Formula & Space group & Case & Theory & Remark & Result & measured \\
\hline
Co$_2$CuO$_2$S$_2$ & Imma & +1% uniaxial strain along [001] & LAK & - & calculated band gap 0.0 eV & - \\
Mg2ZnSi2 & P2/c & - & PET-OMAD-S (machine-learned potential) & - & lowest optical phonon frequency at Γ (imaginary shown as negative) 63.18 cm-1 & - \\
CaNi$_4$Sb$_{12}$ & Im$\bar{3}$ & - & DFT-PBE & - & net spin moment 0.0 μB per atom & - \\
O$_2$Si & P4$_1$2$_1$2 & at 5 GPa & non-SCC DFTB (tight binding) & - & enthalpy difference with respect to the P6222 structure -34.69 meV/atom & - \\
MgZnSe2 & R-3m & - & PET-MAD-S 1.6 (machine-learned potential) & - & second-order elastic constant C$_{44}$ 29.59 GPa & - \\
MnO$_4$Pd$_2$ & I4$_1$/amd & - & DFT (r2SCAN) & - & maximum site-projected spin moment 4.300 Bohr magnetons & - \\
YScInN3 & P3m1 & - & GW (G0W0 from PBE) & - & calculated band gap 2.0 eV & - \\
ZnTiO3 & C2/m & - & DFT-PBEsol & - & cell volume per atom 12 A^3/atom & - \\
InAlBi$_2$ & P$\bar{4}$m2, No. 115 & +2.4% biaxial strain in the (001) plane, other dimensions held & DFT-PBE & - & average nearest-neighbor distance ⟨d$_{NN}$⟩ 2.890 Å; shortest bond length from Bi to its first coordination sphere 2.858 Å; longest Bi bond length in the first coordination shell 2.988 Å & - \\
AsIn$_2$Sb & P4mm & started as P4mm & DFT-PBE & - & formation enthalpy 0.0 eV atom⁻¹ & - \\
HfO$_6$Sr$_2$Ti & I4/m & - & revPBE & doubtful & directionally averaged hole effective mass (harmonic mean) 2.068 mₑ & - \\
alpha-GaHO$_2$ & Pnma & - & MACE-MPA-0 (machine-learned potential) & - & cell volume per atom 9 A^3/atom & volume 8.22 Å³/atom (293 K, diffraction) \\
BiMn2SbO6 & R3 & - & PET-OMat-S (machine-learned potential) & - & G$_{VRH}$ 34.50 GPa; Young's modulus E in the Hill approximation 90.04 GPa; second-order elastic constant C$_{11}$ 150.4 GPa; second-order elastic constant C$_{12}$ 94.29 GPa; second-order elastic constant C$_{13}$ 29.59 GPa; second-order elastic constant C$_{33}$ 114.0 GPa & - \\
MgZnTe2 & P3m1 & - & MACE-MPA-0 (machine-learned potential) & - & cell volume per atom 32 A^3/atom & - \\
GeSb$_2$SeTe$_3$ & - & two-dimensional structure, +1% biaxial strain in its plane & DFT-PBE & doubtful & ionization potential 4.5 eV & - \\
BiSbTe$_3$ & - & two-dimensional structure & DFT (LDA) & - & calculated band gap 0.8 eV & - \\
rock-salt CNb & Fm$\bar{3}$m & - & DFT-PBEsol & - & formation enthalpy -0.6 eV atom⁻¹ & formation enthalpy -33 kcal/mol (NaCl type, 298 K) \\
Fe$_6$NiPt & P4/mmm & - & MACE-MPA-0 (machine-learned potential) & - & lowest optical phonon frequency at Γ (imaginary shown as negative) 108.8 cm-1 & - \\
Co$_5$Ru & Amm2 & -3% biaxial strain in the (100) plane & DFT-PBE & - & net spin moment 1.1 μB per atom & - \\
VMnO4 & Cmmm & - & DFT-PBEsol & - & near-Fermi-level density of states (DOS, window half-width ≈ 0.2 eV) 0.487 states/eV per atom; spin polarisation near the Fermi level -28.31 %; maximum site-projected spin moment 2.581 Bohr magnetons & - \\
AgPd$_3$Zn$_4$ & R$\bar{3}$m & at 4 GPa & DFT-PBEsol & - & near-Fermi-level density of states (DOS, window half-width ≈ 0.2 eV) 0.365 states/eV per atom & - \\
CoPt & Pm$\bar{3}$m & - & MACE-MPA-0 (machine-learned potential) & - & energy per atom referenced to the CuPt-type structure 115.6 meV/atom & - \\
Cd3AsSb & Cmme & - & PET-MAD-S 1.6 (machine-learned potential) & - & G$_{VRH}$ 12.26 GPa; Young's modulus E in the Hill approximation 33.69 GPa & - \\
BiPPt$_2$Sr & I4mm & - & PET-OMat-S (machine-learned potential) & - & formation enthalpy -0.6 eV atom⁻¹ & - \\
GeO$_4$Sn & I$\bar{4}$ & - & PBE+D3 & doubtful: it includes the strain energy of another functional's geometry & formation enthalpy -1.4 eV atom⁻¹ & - \\
IIn$_2$Sb & P6$_3$mc & -1% biaxial strain in the (0001) plane & PBE+D3(BJ) & without LO-TO splitting & ω$_{max}$(Γ) 185 cm-1 & - \\
MoS$_4$Se$_2$Ti$_2$ & - & two-dimensional structure & DFT (r2SCAN) & doubtful: the gap is so narrow that the bands may be crossed or inverted & calculated band gap 0.1 eV & - \\
MoS$_4$Se$_4$W$_3$ & Pm & - & r2SCAN+rVV10 & - & calculated lowest direct bandgap 1.331 eV & - \\
Mg$_2$Se$_3$TeZn$_2$ & R3m & - & DFT-PBE & - & cell volume per atom 28 A^3/atom & - \\
Ag4Cu3Al & Pmm2 & +3% biaxial strain in the (100) plane & DFT (LDA) & - & cell volume per atom 15 A^3/atom & - \\
Mn$_2$Se$_4$Zn & Fd$\bar{3}$m & - & DFT-PBE & - & formation enthalpy -0.5 eV atom⁻¹ & - \\
AlC$_2$GaMn$_6$ & Fm$\bar{3}$m & -1.6% uniaxial strain along [111] & CHGNet 0.3.0 (machine-learned potential) & - & elastic strain energy 0.573 meV/atom; uniaxial stress (+ tensile, − compressive) -0.967 GPa & - \\